r²SCAN+U run on Sm₂FeSbO₇ (space group Imma, #74) (remark: 4f moments left out) finished: magnetic moment = 0.00 μB/atom
HSE run on Cu₂InAlS₄ (space group I4̄, #82) finished: volume = 20.1 Å³/atom
r²SCAN0 run on LiBF4 (space group I-42m) finished: formation energy = -3.24 eV/atom [expt.: LiBF4 (P3121): formation enthalpy -1838.4 kJ/mol (298 K)]
r²SCAN+U run on chromium antimonate (space group I4₁md, #109) finished: magnetic moment = 0.00 μB/atom
r²SCAN+rVV10 run on CaThI₄ (space group P3m1, #156) (remark: the crystal is unstable) finished: energy to give off solid I = 1.74 eV per I atom
GGA-PBE run on Sc₄Zr₃As₃ (space group P6₃mc, #186) finished: density = 5.45 g/cm³, energy above competing phases = 51 meV/atom, cohesive energy = 5.25 eV/atom, states at Fermi level = 0.75 per eV per atom
RPBE run on AlPO4 (space group Fddd), compare: structure finished: band gap in RPBE = 5.51 eV [expt.: AlPO4 (phase not stated): optical gap 8.1 eV]
GGA-PBE run on terbium arsenide (space group Fm3̄m, #225) finished: volume = 25.0 Å³/atom [expt.: volume 24.69 Å³/atom (diffraction)]